Formula & Symmetry & lab value & Method & Remark & Result \\
\hline
CaAsO$_{3}$ & P$\bar{1}$ & - & r²SCAN & - & calculated least direct gap 4.58 eV \\
barium gadolinium tantalate (Ba$_{2}$GdTaO$_{6}$) & C2/m & - & HSE & - & calculated least direct gap 5.01 eV; calculated band gap with spin-orbit coupling 4.90 eV \\
La$_{4}$N$_{2}$Se$_{3}$ & C2/m & - & HSE & - & calculated least direct gap 2.15 eV; calculated band gap with spin-orbit coupling 1.90 eV \\
Rb$_{2}$NbI$_{4}$Br$_{2}$ & C2/m & - & HSE & - & calculated least direct gap 1.51 eV \\
CsSrSmCl$_{6}$ & P$\bar{3}$1c & - & r2SCAN+rVV10 & 4f levels left out & calculated least direct gap 5.91 eV \\
InGaS$_{3}$ & C2/m & InGaS3 (P61): band gap = 2.73 eV (imaging spectroscopic ellipsometry) & HSE & - & calculated least direct gap 2.30 eV; calculated band gap with spin-orbit coupling 2.27 eV \\
Na$_{3}$SiO$_{3}$(OH)·H$_{2}$O & P2$_{1}$/c & - & r²SCAN & - & calculated least direct gap 4.68 eV \\
Ra2ZnMoO6 & Fm-3m & - & HSE & - & calculated least direct gap 3.66 eV; calculated band gap with spin-orbit coupling 3.52 eV; calculated least direct gap with spin-orbit coupling 3.66 eV \\
RbCaAlTe$_{3}$ & Cmcm & - & r2SCAN+rVV10 & - & calculated least direct gap 1.62 eV; calculated band gap with spin-orbit coupling 1.49 eV \\
orthorhombic SiP2 & Pbam & optical gap = 1.89 eV (300 K, optical absorption) & GW (G0W0@r2SCAN) & - & calculated least direct gap 2.10 eV; quasiparticle weight at valence top 0.76; quasiparticle weight at conduction bottom 0.78 \\
Rb$_{3}$ReF$_{8}$ & P6$_{3}$mc & - & HSE & - & calculated least direct gap 4.13 eV \\
PbEu(OH)$_{2}$Br$_{2}$ & Cm & - & HSE & - & calculated least direct gap 1.79 eV \\
Sc$_{6}$RhO$_{12}$ & R$\bar{3}$ & - & HSE & - & calculated least direct gap 1.47 eV \\
CmS$_{2}$Br$_{2}$ & C2/m & - & HSE & - & calculated least direct gap 2.27 eV; calculated band gap with spin-orbit coupling 2.23 eV \\
(NH$_{4}$)$_{2}$Zn$_{5}$(HPO$_{3}$)$_{6}$·4H$_{2}$O & P$\bar{1}$ & - & HSE & - & calculated least direct gap 7.22 eV; calculated band gap with spin-orbit coupling 7.22 eV \\
Ra$_{2}$YUO$_{6}$ & I4/m & - & HSE & - & calculated least direct gap 4.05 eV \\